Simulation summary

With DFT-LDA, we obtain for In1 N2 Sc1 (R-3m) a formation energy per atom of -1.12 eV/atom. With GGA-PBEsol, we obtain for CdZn3Se2Te2 (Pm) a CBM effective mass of 0.07 m0. Calculations on S7 Se1 W4 (Pm) (+1% [010] uniaxial strain, lateral dimensions fixed) with PBE+D3(BJ) yield a ⟨dNN⟩ of 2.417 Å, a shortest Se–X distance (X in the first shell) of 2.528 Å and a maximum first-shell Se–neighbour separation r_max of 2.532 Å. Calculations on Pb2 S1 Se1 (P4/nmm) (ε_[001] = -0.8%, uniaxial) with r²SCAN yield a V/N of 27.9 Å³/atom. Calculations on Ge2Sb2S5 (P-3m1) (on the lattice of Ge2Ga2S5) with DFT-LDA yield a calculated energy gap of 0.00 eV. Calculations on a sheet of Tl4O3 with GGA-PBEsol yield an electron affinity of 3.62 eV. Calculations on Co2GeO4 (cobalt orthogermanate) (Fd-3m) with r²SCAN yield a cell parameter a of 8.273 Å, a density ρ of 5.971 g/cm^3 and a ⟨dNN⟩ of 1.864 Å. Measurements on it find a = 8.318 Å (spinel, normal spinel). Calculations on Al2S3 (dialuminum trisulfide) (Cc) with DFT-LDA (remark: doubtful: it includes the strain energy of another functional's geometry) yield a formation energy per atom of -1.16 eV/atom. Experiment gives Al2S3 (P61) a formation enthalpy of -172.9 kcal/mol (298 K, combustion microbomb calorimetry). With EDIP (force field), we obtain for 3C-SiC (F-43m) (+3% biaxial strain in the (111) plane) a V/N of 10.8 Å³/atom. In experiments on unstrained SiC (F-43m), the volume is 10.35 Å³/atom (diffraction). With GGA-PBEsol, we obtain for mu-Ta7Fe6 (FM state) a net spin moment of 0.56 Bohr magnetons per atom. Calculations on Cs3BiSbBr9 (P3m1) with GGA-PBEsol yield a CBM effective mass of 0.36 m0. Calculations on As1 Cd1 (P63/mmc) with HSE yield a calculated energy gap of 0.00 eV.